crystal & space group & theory & maximum on-site magnetic moment [Bohr magnetons] & μ$_{0M}$ [T] & energy of the lowest non-ferromagnetic order relative to the ferromagnetic state [meV per magnetic atom] & experimental value \\
\hline
FeK$_{2}$SbSe$_{4}$ & C2/m, monoclinic & r2SCAN+rVV10 & 3.33 & 0.00 & -570 & - \\
Ca2CoTeO6 & P21/c & r2SCAN meta-GGA & 2.55 & 0.00 & -19 & ordered moment = 2.37 μB (for Co, at 2.2 K, by neutron diffraction, on a powder) \\
FeMn$_{2}$NaO$_{6}$ & Pmmn, orthorhombic & r2SCAN meta-GGA & 3.83 & 0.00 & -24.5 & - \\
AgCrCs$_{4}$As$_{3}$ & Pm, monoclinic & r2SCAN+rVV10 & 3.35 & 0.00 & -94 & - \\